Calculated properties

Sr2ScRuO6 (Fm-3m) was studied in hybrid DFT (HSE06) (remark: not the ground state), where its volume equals 12.6 Å³ per atom.
Within hybrid DFT (HSE06), Mg2Sc2Cu (I4/mmm) (-1% uniaxial strain along [100]) is found to have a volume of 20.9 Å³ per atom.
As measured, KZnAs (P63/mmc) has a volume of 26.43 Å³/atom (diffraction). Within r2SCAN+D3(BJ), KZnAs (No. 194) is found to have a volume of 25.4 Å³ per atom.
Within PET-OMat-S+D3(BJ) (machine-learned potential), Y2In2Se5S (No. 8) (uniaxial strain ε = -3% along [001]) is found to have a volume of 27.5 Å³ per atom.